{"formula": "Cd5ZnSe3Te3", "sg": "P3m1", "xc": "r²SCAN", "lattice constant a [Å]": 4.429, "lattice constant c [Å]": 21.82, "density [g/cm³]": 5.587, "mean distance to the nearest neighbour [Å]": 2.655}
{"formula": "roaldite (tetrairon mononitride)", "experiment": "a = 3.79 Å (γ', N-rich limit, 5.71 mass% N), density 7.21 g/cm³ (roaldite, γ')", "xc": "r²SCAN", "lattice constant a [Å]": 3.793, "density [g/cm³]": 7.221, "mean distance to the nearest neighbour [Å]": 2.054, "mean distance from Fe to its 2 nearest neighbours [Å]": 2.093}
{"formula": "GeSi3", "sg": "P-6m2", "case": "-2% biaxial strain in the (0001) plane", "xc": "r²SCAN", "lattice constant a [Å]": 3.789, "lattice constant c [Å]": 12.86, "density [g/cm³]": 3.259, "mean distance to the nearest neighbour [Å]": 2.341, "shortest distance from Si to its first shell of neighbours [Å]": 2.331, "longest distance from Si to its first shell of neighbours [Å]": 2.404}
{"formula": "akimotoite (MgSiO3)", "sg": "R-3", "experiment": "a = 4.744, c = 13.566 Å (akimotoite, 298 K), density 3.8 g/cm³ (ilmenite, 298 K)", "xc": "r²SCAN", "lattice constant a [Å]": 4.730, "lattice constant c [Å]": 13.53, "density [g/cm³]": 3.813, "mean distance to the nearest neighbour [Å]": 1.810, "mean distance from Si to its 6 nearest neighbours [Å]": 1.797}
{"formula": "GeSi2", "sg": "Imma", "xc": "r²SCAN", "lattice constant a [Å]": 3.897, "lattice constant b [Å]": 11.69, "lattice constant c [Å]": 5.509, "density [g/cm³]": 3.409, "mean distance to the nearest neighbour [Å]": 2.370, "shortest distance from Ge to its first shell of neighbours [Å]": 2.402}
{"formula": "Ca5TeSe4", "sg": "Immm", "case": "at 1 GPa", "xc": "r²SCAN", "lattice constant a [Å]": 4.225, "lattice constant b [Å]": 6.004, "lattice constant c [Å]": 21.18, "density [g/cm³]": 3.980, "mean distance to the nearest neighbour [Å]": 2.952, "shortest distance from Te to its first shell of neighbours [Å]": 3.002}
{"formula": "HgMg2S2Se", "sg": "R3m", "xc": "HSE06", "lattice constant a [Å]": 4.140, "lattice constant c [Å]": 30.18, "density [g/cm³]": 4.362, "mean distance to the nearest neighbour [Å]": 2.506}
{"formula": "ZrSn2Se4Te2", "sg": "P3m1", "xc": "r²SCAN+D3(BJ)", "lattice constant a [Å]": 3.887, "lattice constant c [Å]": 19.21, "density [g/cm³]": 5.944, "mean distance to the nearest neighbour [Å]": 2.760, "shortest distance from Se to its first shell of neighbours [Å]": 2.685, "longest distance from Se to its first shell of neighbours [Å]": 2.733}
{"formula": "Co2C", "sg": "Pnnm", "experiment": "a = 4.371, b = 4.447, c = 2.897 Å (diffraction, on the paper's own axes), density 7.67 g/cm³ (X-ray density)", "xc": "r²SCAN", "lattice constant a [Å]": 4.320, "lattice constant b [Å]": 4.321, "lattice constant c [Å]": 2.852, "density [g/cm³]": 8.102, "mean distance to the nearest neighbour [Å]": 1.882}
{"formula": "TiFeCoSi", "sg": "F-43m", "xc": "r²SCAN", "lattice constant a [Å]": 5.680, "density [g/cm³]": 6.913, "mean distance to the nearest neighbour [Å]": 2.460, "shortest distance from Ti to its first shell of neighbours [Å]": 2.460, "longest distance from Ti to its first shell of neighbours [Å]": 2.460}
{"formula": "Mg3ZnSe4", "sg": "R-3m", "xc": "PBEsol", "lattice constant a [Å]": 3.822, "lattice constant c [Å]": 37.45, "density [g/cm³]": 4.775, "mean distance to the nearest neighbour [Å]": 2.691}
{"formula": "B2NP", "sg": "P-4m2", "xc": "r²SCAN", "lattice constant a [Å]": 2.904, "lattice constant c [Å]": 8.164, "density [g/cm³]": 3.213, "mean distance to the nearest neighbour [Å]": 1.751, "shortest distance from B to its first shell of neighbours [Å]": 1.675, "longest distance from B to its first shell of neighbours [Å]": 1.888}
{"formula": "YSc2In3N6", "sg": "P3m1", "xc": "r²SCAN", "lattice constant a [Å]": 3.303, "lattice constant c [Å]": 15.92, "density [g/cm³]": 6.708, "mean distance to the nearest neighbour [Å]": 2.305}
{"formula": "Ti5Te", "sg": "Cmmm", "case": "at 4 GPa", "xc": "PBEsol", "remark": "doubtful", "lattice constant a [Å]": 3.981, "lattice constant b [Å]": 12.87, "lattice constant c [Å]": 3.881, "shortest distance from Ti to its first shell of neighbours [Å]": 2.780, "longest distance from Ti to its first shell of neighbours [Å]": 2.973}
{"formula": "Mg4CuGa", "sg": "I422", "xc": "r²SCAN", "lattice constant a [Å]": 6.616, "lattice constant c [Å]": 5.174, "density [g/cm³]": 3.381, "mean distance to the nearest neighbour [Å]": 2.725}
{"formula": "CaAg3Ga2", "sg": "Cmmm", "xc": "r²SCAN", "lattice constant a [Å]": 5.301, "lattice constant b [Å]": 9.751, "lattice constant c [Å]": 4.519, "density [g/cm³]": 7.154, "mean distance to the nearest neighbour [Å]": 2.776}
{"formula": "TiRhCo2", "sg": "I4/mmm", "case": "at 4.5 GPa", "xc": "r²SCAN", "lattice constant a [Å]": 3.628, "lattice constant c [Å]": 7.248, "density [g/cm³]": 9.352, "mean distance to the nearest neighbour [Å]": 2.564, "mean distance from the Co site to its 12 nearest neighbours [Å]": 2.564}
{"formula": "GaAl3PAs3", "sg": "Cm", "case": "-1% biaxial strain in the (010) plane", "xc": "r²SCAN", "lattice constant a [Å]": 13.06, "lattice constant b [Å]": 4.002, "lattice constant c [Å]": 6.819, "density [g/cm³]": 3.848, "mean distance to the nearest neighbour [Å]": 2.400, "shortest distance from P to its first shell of neighbours [Å]": 2.363}
{"formula": "monoclinic ZrO2", "sg": "P21/c", "experiment": "a = 5.147, b = 5.205, c = 5.319 Å (powder XRD, on the paper's own axes), density 5.7 g/cm³ (monoclinic, given as specific gravity)", "xc": "r²SCAN", "lattice constant a [Å]": 5.154, "lattice constant b [Å]": 5.226, "lattice constant c [Å]": 5.331, "density [g/cm³]": 5.778, "mean distance to the nearest neighbour [Å]": 2.087, "β of the conventional cell [°]": 99.41}
{"formula": "Hf2SnSe6", "sg": "P-3m1", "case": "+1.5% biaxial strain in the (0001) plane", "xc": "HSE06+D3", "lattice constant a [Å]": 3.820, "lattice constant c [Å]": 18.90, "density [g/cm³]": 6.600, "mean distance to the nearest neighbour [Å]": 2.685, "shortest distance from Hf to its first shell of neighbours [Å]": 2.677, "longest distance from Hf to its first shell of neighbours [Å]": 2.678}
{"formula": "C40 CrSi2", "sg": "P6222", "case": "at 5 GPa", "experiment": "CrSi2 (P6222) at ambient pressure: a = 4.43, c = 6.363 Å (polycrystal, 97% dense, powder XRD), density 4.9 g/cm³", "xc": "r²SCAN", "lattice constant a [Å]": 4.333, "lattice constant c [Å]": 6.275, "density [g/cm³]": 5.280, "mean distance to the nearest neighbour [Å]": 2.436, "shortest distance from Si to its first shell of neighbours [Å]": 2.435, "longest distance from Si to its first shell of neighbours [Å]": 2.506}
{"formula": "chalcopyrite AgAlSe2", "sg": "I-42d", "experiment": "a = 5.968 Å, density 5.07 g/cm³ (chalcopyrite, X-ray)", "xc": "r²SCAN", "lattice constant a [Å]": 5.997, "lattice constant c [Å]": 10.93, "density [g/cm³]": 4.947, "mean distance to the nearest neighbour [Å]": 2.462, "mean distance from Ag to its 4 nearest neighbours [Å]": 2.663}
{"formula": "LuScZnIn", "sg": "I4/mmm", "case": "+1.5% biaxial strain in the (110) plane", "xc": "r²SCAN", "lattice constant a [Å]": 4.915, "lattice constant c [Å]": 14.40, "density [g/cm³]": 7.646, "mean distance to the nearest neighbour [Å]": 2.995, "shortest distance from In to its first shell of neighbours [Å]": 3.117, "longest distance from In to its first shell of neighbours [Å]": 3.599}
{"formula": "Rb2InBiI6", "sg": "R3", "xc": "PBEsol", "lattice constant a [Å]": 8.644, "lattice constant c [Å]": 21.55, "density [g/cm³]": 4.488, "mean distance to the nearest neighbour [Å]": 3.214, "shortest distance from I to its first shell of neighbours [Å]": 3.073, "longest distance from I to its first shell of neighbours [Å]": 3.263}